DFT results

[GGA-PBE] Pd2GeBi (space group Cm, monoclinic), +0.5% uniaxial strain parallel to [100]: calculated energy band gap = 0.00 eV
[PET-OMAD-S (machine-learned potential)] NbTi4N5 (space group R-3m, rhombohedral): modulus of rigidity (Hill average) = 155.7 GPa, Young's modulus (Voigt–Reuss–Hill average) = 393.9 GPa, elastic tensor component C11 = 475.3 GPa, elastic tensor component C12 = 155.9 GPa, elastic tensor component C13 = 206.3 GPa, elastic tensor component C33 = 428.6 GPa
[PBE0@PBE] strontium tin oxide (space group P4/mbm, tetragonal): calculated energy band gap = 3.53 eV [lab value: SrSnO3 (perovskite, Pnma): optical gap 4.06 eV]
[SevenNet-l3i5 (machine-learned potential)] cubic strontium titanium oxide: average volume per atom = 12.3 Å³ per atom [lab value: volume 11.91 Å³/atom (diffraction)]
[LAK] MgMnGe (space group P4/nmm, tetragonal), -2.25% uniaxial strain parallel to [001]: magnetic moment per atom = 1.10 μB per atom
[GGA-PBEsol] Ta2NbPO10 (space group Pmm2, orthorhombic): average volume per atom = 11.4 Å³ per atom
[GGA-PBE] AgAl7 (space group P-6m2): average volume per atom = 16.7 Å³ per atom
[GGA-PBE] GeSi2N4 (space group P2_1/m, monoclinic), -0.5% uniaxial strain parallel to [001]: lattice parameter a = 7.791 Å, lattice parameter b = 2.985 Å, cell length c = 7.780 Å, crystal density = 3.897 g/cc, ⟨d_NN⟩ = 1.755 Å, minimum first-shell distance around N = 1.738 Å
[GGA-PBEsol] Pb2Ge3Si3 (space group Cm), on the lattice of Sn2Ge3Si3 (remark: doubtful): mean density of states in a window of roughly ±0.2 eV centred on E_F = 0.061 states/eV per atom
[PET-MAD-S 1.6 (machine-learned potential)] Ge7Si (space group P3m1), +2% biaxial strain in the (0001) plane: strain-induced change in total energy = 8.012 meV/atom, average in-plane stress (tensile positive) = 2.746 GPa
[r²SCAN] B2Al4N3Sb3 (space group P3m1, trigonal): calculated energy band gap = 0.00 eV
[LAK] In6N2As3Sb (space group P3m1, trigonal): average volume per atom = 26.1 Å³ per atom